Ag2AuCl4 (P-1, no. 2) by r2SCAN+rVV10 -> calculated Eg 0.36 eV
Ba2SnBr6 (Pnma, no. 62) by HSEsol -> net magnetic moment μ 0.00 Bohr magnetons per atom
RuO(SO4) (C2/c, no. 15) by DFT-r2SCAN -> density ρ 4.21 g cm⁻³, formation energy with respect to competing phases -41 meV atom⁻¹, cohesive energy of the solid 4.57 eV/atom
alpha-dirhodium trioxide by r2SCAN+U -> formation energy -0.98 eV/atom; vs lab value: Rh2O3 (phase not stated): formation enthalpy -383 kJ/mol (298 K)
LiSO3F (C2/m) by DFT-r2SCAN -> net magnetic moment μ 0.00 Bohr magnetons per atom
CrV2O5 (Cc, no. 9) by r2SCAN+U -> density ρ 4.78 g cm⁻³
LiWF4 (Cmmm) by r2SCAN+U -> formation energy -2.71 eV/atom
K2RuSbO6 (P23) by DFT-r2SCAN (remark: the magnetic order is undecided) -> net magnetic moment μ 0.10 Bohr magnetons per atom
CsCoO2 (I-42d, no. 122) by a study of an altermagnet's splitting in HSE06 (with r2SCAN+rVV10's k-mesh correction) (remark: from a coarse k-mesh) -> mean AM spin splitting at the HSE06 level 0.013 eV
LiMo3AsS5 (Cm, no. 8) by DFT-r2SCAN -> atomic volume 18.4 Å3/atom
WFeSi (Cmcm, no. 63) by DFT-r2SCAN -> atomic volume 12.3 Å3/atom
Ca2BiH (P4/nmm, no. 129) by DFT-HSE06 -> calculated minimum direct band gap 1.76 eV
Cu2Cr2O7Cl2 (C2/m, no. 12) by DFT-r2SCAN -> formation energy -1.32 eV/atom
CsVF3 (P63/mmc), transition: Néel by r2SCAN+U fit to orders -> Weiss temperature θ from a fit to spin-configuration energies -674 K, magnon bandwidth from energy mapping 104 meV, spin-wave velocity vsw from exchange constants fitted to different magnetic orders 42.5 km/s
ordered Cs0.5Rb0.5GeBr3 (Fm-3m, no. 225) by HSEsol -> net magnetic moment μ 0.00 Bohr magnetons per atom
HfGeS3 (P21/m, no. 11) by DFT-HSE06 -> calculated minimum direct band gap 1.30 eV
CaLa3C6 (R3c) by DFT-r2SCAN -> atomic volume 17.1 Å3/atom
NbV2 (Fd-3m), (111) surface by DFT-r2SCAN -> specific surface energy 2.73 J/m2
KRh2Te2 (I4/mmm, no. 139) by DFT-r2SCAN -> atomic volume 25.2 Å3/atom
Li2Mn3Si2O8 (P1, no. 1) by DFT-PBE -> density ρ 3.27 g cm⁻³, formation energy with respect to competing phases 43 meV atom⁻¹, cohesive energy of the solid 5.36 eV/atom
LiMn4N4 (I4/m) by DFT-r2SCAN -> net magnetic moment μ 0.00 Bohr magnetons per atom
BaPaUO6 (P4/nmm) by r2SCAN+U (remark: the magnetic order is undecided) -> net magnetic moment μ 0.00 Bohr magnetons per atom
Cs2Te3 (Cmc21, no. 36), temperature: 200 by Boltzmann equation in PET-MAD, on a structure that the potential relaxed and DFT didn't -> average lattice thermal conductivity at 200 K from the Boltzmann transport equation with a machine-learned potential 0.44 W m-1 K-1, largest principal value of the lattice thermal conductivity tensor at 200 K (machine learning interatomic potential, phonon BTE) 0.51 W m-1 K-1, lattice contribution to the thermal conductivity at 200 K, minimized over direction (Boltzmann equation, ML interatomic potential) 0.39 W m-1 K-1, max/min LTC anisotropy at 200 K (MLIP-BTE) 1.32, Tr(κL)/3 of the isotope-pure crystal at 200 K from the phonon Boltzmann equation with an ML interatomic potential 0.44 W m-1 K-1, average phonon linewidth-to-frequency ratio at 200 K from the Boltzmann transport equation with a machine-learned interatomic potential 3.3 %
GdMn2GeSi (I4mm, no. 107) by DFT-r2SCAN -> G 60.6 GPa, Young's modulus (Y) 148 GPa
zircon-type scandium orthovanadate by r2SCAN+U -> calculated minimum direct band gap 3.04 eV; vs lab value: optical gap 3.49 eV (77 K, lowest band of the luminescence excitation spectrum)
Tb2Pd7Au7 (P-42m) by DFT-r2SCAN -> formation energy -0.47 eV/atom
hexagonal Rb3Bi by DFT-HSE06 -> calculated Eg 0.29 eV
SrFeZn2H8 (P-3m1, no. 164) by DFT-HSE06 -> calculated minimum direct band gap 3.54 eV
NaAu2 (Fd-3m) by DFT-r2SCAN -> density ρ 11.46 g cm⁻³, cohesive energy of the solid 3.03 eV/atom, density of states at the Fermi level 0.25 per eV per atom
NaFeO2·H2O (P212121, no. 19) by r2SCAN+rVV10 -> atomic volume 9.9 Å3/atom
LaAu4Si2 (Cmmm, no. 65) by DFT-r2SCAN -> net magnetic moment μ 0.00 Bohr magnetons per atom
Lu5Ir6Ge6 (Im-3m, no. 229) by DFT-r2SCAN -> net magnetic moment μ 0.00 Bohr magnetons per atom